DFT results

Q: What does DFT-LDA give for ordered Mg0.5Hg0.5Se in R3m, No. 160?
A: The cell volume per atom is 26.9 Å³ per atom.

Task: estimate the GGA-PBEsol result for Ti2ZrC3 in P-3m1, No. 164.
Answer: cell volume per atom 10.8 Å³ per atom

Task: estimate the GGA-PBEsol result for tantalum metal in Im-3m, No. 229.
Answer: cell volume per atom 17.6 Å³ per atom
In the lab, Ta (Im-3m) shows a volume of 18.06 Å³/atom (diffraction).

Task: estimate the LAK result for calcia.
Answer: cell volume per atom 14.1 Å³ per atom
Measurements on it find a volume of 13.97 Å³/atom (293 K, diffraction).

Q: What does GGA-PBEsol give for CaF2-type nickel disilicide (4 GPa)?
A: The cell volume per atom is 12.7 Å³ per atom.
Experiment gives NiSi2 (Fm-3m) at ambient pressure a volume of 13.17 Å³/atom (diffraction).

Task: estimate the PET-OMAD-S (machine-learned potential) result for beryllium telluride in F-43m, No. 216.
Answer: cell volume per atom 22.1 Å³ per atom

Task: estimate the r²SCAN result for Nb in Im-3m (-2% uniaxial strain along [110]).
Answer: cell volume per atom 18.0 Å³ per atom
As measured, unstrained Nb (Im-3m) has a volume of 17.98 Å³/atom (diffraction).

Q: What does SevenNet-0 (machine-learned potential) give for SrAlGeH in P3m1, No. 156 ((0001) plane strained biaxially by -1%)?
A: The cell volume per atom is 19.7 Å³ per atom.

Q: What does DFT-LDA give for lead metaantimonate in P-31m, No. 162?
A: The cell volume per atom is 14.3 Å³ per atom.
Experiment gives it a volume of 14.49 Å³/atom (diffraction).

Q: What does GFN1-xTB (tight binding) give for β-tin in I41/amd, No. 141 ((001) plane strained biaxially by -1%)?
A: The cell volume per atom is 21.8 Å³ per atom.
When unstrained Sn (I41/amd) is measured, the volume is 27.05 Å³/atom (diffraction).

Task: estimate the DFT-LDA result for ordered Sc0.5In0.5N in P3m1, No. 156 ((0001) plane strained biaxially by -1%).
Answer: cell volume per atom 14.4 Å³ per atom

Task: estimate the PET-OMat-S (machine-learned potential) result for rock-salt lutetium monosulfide in Fm-3m, No. 225.
Answer: cell volume per atom 19.4 Å³ per atom
Experiment gives it a volume of 19.12 Å³/atom (diffraction).

Task: estimate the GGA-PBEsol result for fluorite-type AuIn2.
Answer: cell volume per atom 23.2 Å³ per atom
Measurements on it find a volume of 22.91 Å³/atom (diffraction).

Q: What does GGA-PBEsol give for ScAl2N3 in I-4m2, No. 119?
A: The cell volume per atom is 11.7 Å³ per atom.

Task: estimate the r²SCAN result for GaAl2Sb2As in I-4m2.
Answer: cell volume per atom 26.9 Å³ per atom

Task: estimate the GGA-PBEsol result for ScAlIn2 in P4/mmm.
Answer: cell volume per atom 20.2 Å³ per atom

Task: estimate the PET-OMAD-S (machine-learned potential) result for Al3AsSb2 in P3m1, No. 156.
Answer: cell volume per atom 27.0 Å³ per atom

Task: estimate the GGA-PBEsol result for Hf2NbCN2 in P-3m1, No. 164.
Answer: cell volume per atom 11.4 Å³ per atom

Q: What does MACE-MPA-0 (machine-learned potential) give for ZrSiC2 in P3m1 (-4.5% biaxial strain in the (0001) plane)?
A: The cell volume per atom is 12.9 Å³ per atom.

Task: estimate the r²SCAN result for ZrNbC2 in P4/mmm, No. 123 (periodic 1/1 multilayer).
Answer: cell volume per atom 12.1 Å³ per atom

Task: estimate the GGA-PBE result for BaRh2P2 in I4/mmm, No. 139.
Answer: cell volume per atom 20.3 Å³ per atom

Q: What does CHGNet 0.3.0 (machine-learned potential) give for TiAlN2 in P4/nmm?
A: The cell volume per atom is 9.1 Å³ per atom.

Q: What does GGA-PBEsol give for LiHgAs in F-43m, No. 216?
A: The cell volume per atom is 20.7 Å³ per atom.

Q: What does r²SCAN give for TaGeC2 in R3m, No. 160?
A: The cell volume per atom is 13.2 Å³ per atom.

Task: estimate the GGA-PBEsol result for rock-salt cesium fluoride ((001) plane strained biaxially by -1%).
Answer: cell volume per atom 26.0 Å³ per atom
Measurements on unstrained CsF (Fm-3m) find a volume of 27.11 Å³/atom (diffraction).

Task: estimate the r²SCAN result for CsCl-type ScRu.
Answer: cell volume per atom 16.3 Å³ per atom
When it is measured, the volume is 16.43 Å³/atom (diffraction).

Task: estimate the DFT-LDA result for scheelite-type calcium tungsten oxide.
Answer: cell volume per atom 12.2 Å³ per atom
When it is measured, the volume is 13.04 Å³/atom (298 K, diffraction).

Task: estimate the r²SCAN+D3(BJ) result for zinc-blende mercuric selenide in F-43m, No. 216.
Answer: cell volume per atom 29.3 Å³ per atom
As measured, it has a volume of 27.98 Å³/atom (diffraction).

Task: estimate the PET-OMAD-S (machine-learned potential) result for rock-salt zinc(II) oxide (3 GPa).
Answer: cell volume per atom 9.6 Å³ per atom
In the lab, ZnO (P63mc) at ambient pressure shows a volume of 11.90 Å³/atom (293 K, diffraction).

Task: estimate the r²SCAN+D3(BJ) result for rock-salt strontia in Fm-3m, No. 225.
Answer: cell volume per atom 17.1 Å³ per atom
Measurements on it find a volume of 17.01 Å³/atom (diffraction).

Q: What does GGA-PBE give for NiAs-type scandium monotelluride (uniaxially strained by +2.4% along [0001])?
A: The cell volume per atom is 25.8 Å³ per atom.

Q: What does GGA-PBE give for wurtzite zinc(II) selenide?
A: The cell volume per atom is 23.6 Å³ per atom.
Experiment gives it a volume of 22.39 Å³/atom (diffraction).